When the (11-20) surface of GaAlNP (R3m) (3.5 Å slab) is calculated with PBE+D3(BJ), the electron affinity χ is 3.22 eV.
We ran WC on the (100) surface of In2PAs (Pmn21) (4.3 Å film) and found that its electron affinity χ is 3.61 eV.
As measured, Ta2O5 (phase not stated) has an electron affinity of 3.3 eV. We ran HSE06@PBE on the (010) surface of Ta2O5 (tantalum pentoxide) (Cmmm) (6.6 Å slab) and found that its electron affinity χ is 3.04 eV.
When the (100) surface of potassium lanthanum hafnium oxide (KLaHf2O6) (I-42m) (8.5 Å slab) is calculated with PBEsol, the electron affinity χ is 2.29 eV.
We ran PBE on the (100) surface of In3NAs2 (Imm2) (6.0 Å slab) and found that its electron affinity χ is 4.29 eV.
In experiments on Al2O3 (phase not stated), the electron affinity is 1 eV. We ran PBEsol on the (0001) surface of sapphire (alumina) (4.4 Å slab) and found that its electron affinity χ is 2.20 eV.
As measured, SnO (P4/nmm) has an electron affinity of 3.8 eV (printed film about 4 nm thick, UPS). We ran rVV10 on a 2D sheet of SnO (tin monoxide) (Pmn21) (1L nanosheet) and found that its electron affinity χ is 3.04 eV.
In experiments on AlN (P63mc), the electron affinity is 1.9 eV. We ran r²SCAN on the (10-10) surface of AlN (aluminum nitride) (10.8 Å slab) and found that its electron affinity χ is 2.62 eV.
We ran LDA+U on a 2D sheet of GeCrTe3 (R-3) (2-layer) and found that its electron affinity χ is 4.91 eV.
We ran HSE06@PBE on the (001) surface of magnesium zirconium oxide (MgZr2O5) (Cmcm) (10.4 Å slab) and found that its electron affinity χ is 1.30 eV.
When the (100) surface of PbRuO4 (P-421m) (4.7 Å film) is calculated with PBEsol, the electron affinity χ is 5.18 eV.
We ran PBEsol on the (001) surface of monoclinic GaAlO3 (22.2 Å slab) and found that its electron affinity χ is 4.76 eV.
We ran HSEsol on a (010) thin film of ordered Sc0.25In0.5Al0.25N (about 8 Å thick, orientation given in the ordered crystal's axes, with antimony in place of the outermost nitrogen) and found that its electron affinity χ is 4.26 eV.
When a 2D sheet of tin hafnium oxide (SnHfO3) (R-3) (2-layer) is calculated with HSE06@PBE, the electron affinity χ is 2.15 eV.
When the (11-20) surface of thallium indium phosphide (TlIn2P3) (P3m1) (4.2 Å slab) is calculated with PBEsol, the electron affinity χ is 3.75 eV.
We ran revPBE+D3(BJ) on the (11-20) surface of ordered InAs0.5Sb0.5 (P3m1) (4.5 Å slab) and found that its electron affinity χ is 3.45 eV.
We ran LDA on the (11-20) surface of Ge5Si (P3m1) (8.1 Å film, hydrogen-capped) and found that its electron affinity χ is 3.59 eV.
When the (11-20) surface of TiSiC2 (P63mc) (7.9 Å slab) is calculated with PBEsol, the electron affinity χ is 3.48 eV.
We ran HSE06 on a 2D sheet of ZrSnSe3S and found that its electron affinity χ is 6.09 eV.
We ran PBE on the (001) surface of scheelite zirconium germanate (7.9 Å slab) and found that its electron affinity χ is 3.53 eV.
When a sheet of SrSbSe3 (R-3) (2 layers) is calculated with HSE06@PBE, the electron affinity χ is 4.40 eV.
We ran PBE on the (100) surface of ordered Cd0.2Zn0.8S (I-4m2) (5.9 Å slab) and found that its electron affinity χ is 3.84 eV.
Experiment gives LiNbO3 (R3c) an electron affinity of 1.5 eV. When the (001) surface of LiNbO3 (lithium niobate) (C2/c) (19.6 Å slab) is calculated with r²SCAN+D3(BJ)-ATM, the electron affinity χ is 3.28 eV.
Experiment gives the (110) surface of InP (F-43m) an electron affinity of 4.38 eV (single crystal, (110) face, photoelectric threshold minus gap). We ran LAK on the (110) surface of InP (indium phosphide) (10.5 Å slab) and found that its electron affinity χ is 3.92 eV.
When the (110) surface of ordered PbS0.5Se0.5 (P4/mmm) (11.9 Å slab) is calculated with LDA, the electron affinity χ is 3.69 eV.
When the (010) surface of cesium gold copper oxide (Cs2AuCuO2) (C2/m) (11.6 Å slab) is calculated with r²SCAN, the electron affinity χ is 1.16 eV.
When a 2D sheet of Sb2SeTe2 (R-3m) (1L nanosheet) is calculated with r²SCAN+rVV10 (remark: doubtful), the electron affinity χ is 4.06 eV.
When the (110) surface of CsCl-type cesium bromide (Pm-3m) (9.0 Å slab) is calculated with r²SCAN+D3(BJ), the electron affinity χ is 0.76 eV.
When a 2D sheet of brucite MgH2O2 (P-3m1) (5-layer) is calculated with HSE06@PBE, the electron affinity χ is 0.84 eV.
Measurements on WS2 (R3m) find an electron affinity of 3.62 eV (film, 1 layer, inverse photoemission with UPS). When a sheet of 2H-WS2 (P63/mmc) (1 layer) is calculated with LDA, the electron affinity χ is 4.08 eV.
We ran PBE+D3 on the (100) surface of CdO (P42/mnm) (6.1 Å film) and found that its electron affinity χ is 4.66 eV.
We ran r²SCAN+D4 on a sheet of InGaSe2 (R3m) (2 layers) (remark: doubtful) and found that its electron affinity χ is 4.19 eV.